crystal, space group, case, theory, remark, result, experimental value
tetragonal Cd₃SSe₂, I-4m2, -, Stillinger-Weber (force field), -, "elastic tensor component C44 38.97 GPa; VRH Poisson's ratio 0.246; speed of sound (longitudinal, polycrystalline) 4.312 km/s; transverse sound velocity v_t of the polycrystalline aggregate 2.504 km/s; elastic-constant Debye temperature T_D 276.7 K", -
Cu2O, Fm-3m, -, PBEsol+D3(BJ), -, density of electronic states g(E) within roughly 0.2 eV on either side of the Fermi level 0.886 states/eV per atom; average electron speed at the Fermi level 1.280 10⁵ m/s, -
tiemannite (mercury selenide), -, -, r²SCAN+rVV10, -, bulk modulus B 53 GPa, bulk modulus = 48.3 GPa
thortveitite-type lutetium pyrosilicate, -, -, PBE+U, -, theoretical band gap 4.89 eV, "optical gap = 7.15 eV (10 K, exciton peak in synchrotron VUV luminescence excitation)"
Sr2Mn2O5, Pbam, +0.75% biaxial strain in the (010) plane, GGA-PBEsol, not the ground state, maximum local spin moment 3.443 μ_B; energy difference ΔE with respect to the unstrained lattice 0.907 meV atom⁻¹; average in-plane stress (tensile positive) 1.644 GPa, "unstrained Sr2Mn2O5 (Pbam): ordered moment = 3.44 μB (for Mn, 20 K, neutron powder diffraction)"
trigonal Al₃Ag₂, P-3m1, under uniaxial strain of -3% in the [0001] direction, r²SCAN, -, a-axis length 4.381 angstrom; lattice parameter c 5.211 angstrom; density ρ 5.688 g/cm^3; average distance from each atom to its closest neighbor 2.542 angstrom; shortest Al–X distance (X in the first shell) 2.509 angstrom; longest Al bond length in the first coordination shell 3.121 angstrom, -
TiMo2NbSi4, Pmm2, -, r²SCAN, -, density of electronic states g(E) within roughly 0.2 eV on either side of the Fermi level 0.476 states/eV per atom, -
trigonal TiSeTe, P-3m1, (0001) plane strained biaxially by +1%, PBE+D3(BJ), -, average volume per atom 23.8 Å3/atom, -
orthorhombic VK₃Si₂O₇, Cmcm, -, PBE+U, -, E_form -2.74 eV per atom, -
rhombohedral TiSnC₂, R-3m, -, GGA-PBEsol, -, density of electronic states g(E) within roughly 0.2 eV on either side of the Fermi level 0.215 states/eV per atom; average electron speed at the Fermi level 5.111 10⁵ m/s, -
tetragonal ordered Sc₀.₂₅In₀.₂₅Al₀.₅N, I-4, -, GGA-PBE, -, m_e* 0.32 m0, -
rock salt indium nitride, Fm-3m, +1.5% shear deformation between [110] and [001], GGA-PBEsol, -, theoretical band gap 0.00 eV, "unstrained InN (wurtzite, P63mc): band gap = 0.67 eV (300 K)"
monoclinic ordered W₀.₅Mo₀.₅Se₀.₅Te₁.₅, Pm, -, PBE+D3(BJ), -, density of electronic states g(E) within roughly 0.4 eV on either side of the Fermi level 0.328 states/eV per atom, -
monoclinic zirconium tetrachloride, P2/c, +1.5% shear deformation between [010] and [001], PBE+D3(BJ), -, theoretical band gap 3.58 eV, -
orthorhombic CuPt₅Mn₆, Pmmm, "(010) plane strained biaxially by -2.4%, remaining dimensions unchanged", MACE-MPA-0 (machine-learned potential), -, energy difference ΔE with respect to the unstrained lattice 19.24 meV atom⁻¹; average in-plane stress (tensile positive) -9.022 GPa, -
trigonal Bi₂Li₃PS₆, P-3m1, -, GGA-PBE, doubtful, directionally averaged hole effective mass (harmonic mean) 5.149 m0, -
Ba2HfTaO6, P4/mmm, -, LAK, doubtful: it includes the strain energy of another functional's geometry, E_form -3.46 eV per atom, -
HfTa2C2Si, P-3m1, -, GGA-PBEsol, -, density of electronic states g(E) within roughly 0.2 eV on either side of the Fermi level 0.580 states/eV per atom, -
PrPd2Sb2, I4/mmm, on the lattice of PrNi2Sb2, PBE+U, -, magnetization M 0.49 μ_B/atom, -
Ge3Si3N8, P-6, -, PET-OMat-S (machine-learned potential), -, average volume per atom 11.6 Å3/atom, -
Pt3NiGeSi3, Pm, -, GGA-PBEsol, -, average volume per atom 14.5 Å3/atom, -
cubic CuAl, Pm-3m, -, GGA-PBEsol, -, density of electronic states g(E) within roughly 0.2 eV on either side of the Fermi level 0.317 states/eV per atom; average electron speed at the Fermi level 8.902 10⁵ m/s, -
orthorhombic GaLi₂, Cmcm, -, GGA-PBEsol, -, average volume per atom 15.3 Å3/atom, volume = 15.83 Å³/atom (diffraction)
AuGaBr4, C2/m, on the lattice of AuInBr4, HSEsol, -, theoretical E_g (direct) 1.458 eV, -
WSiC2, P3m1, -, r²SCAN, doubtful: it includes the strain energy of another functional's geometry, E_form 0.16 eV per atom, -
rhombohedral ordered GaTe₀.₅Se₀.₅, R3m, -, PET-OMat-S+D3(BJ) (machine-learned potential), -, bulk modulus B 29 GPa, -
monoclinic VNb₂WO₈, Pm, -, GGA-PBEsol, doubtful, magnetization M 0.14 μ_B/atom, -
ordered Hf₀.₅Zr₀.₅SnTe₄, -, "ultrathin sheet, strained -0.75% along both in-plane axes", GGA-PBEsol, -, density of electronic states g(E) within roughly 0.2 eV on either side of the Fermi level 0.403 states/eV per atom; energy difference ΔE with respect to the unstrained lattice 1.206 meV atom⁻¹; average in-plane stress (tensile positive) -0.462 N/m, -
Cd4SSe2Te, P3m1, P3m1 order with 20% unlike pairs, GGA-PBEsol, -, average volume per atom 28.8 Å3/atom, -
RuTi, Pm-3m, on the lattice of RuZr, GGA-PBEsol, -, density of electronic states g(E) within roughly 0.2 eV on either side of the Fermi level 0.287 states/eV per atom; average electron speed at the Fermi level 5.202 10⁵ m/s, -
InScN2, P-4m2, -, PET-OMAD-S (machine-learned potential), -, arithmetic mean of the Voigt and Reuss shear moduli 43.11 GPa; E_VRH 117.0 GPa; elastic tensor component C11 217.9 GPa; elastic tensor component C12 75.82 GPa; elastic tensor component C13 115.9 GPa; elastic tensor component C33 174.2 GPa, -
GaAlN2, P3m1, P3m1 order with 50% unlike pairs, DFT-LDA, doubtful: it includes the strain energy of another functional's geometry, relative energy vs. the P3m1 ordering with 17% heteroatomic pairs 1.484 meV atom⁻¹, -